DFT (PBE) run on In2GaNAs2 (P3m1) finished: volume = 23.4 Å³/atom
Buckingham (force field) run on rutile (TiO2), +1.5% uniaxial strain along [001] finished: volume = 10.2 Å³/atom; vs observed: unstrained TiO2 (P42/mnm): volume 10.39 Å³/atom (300 K, diffraction)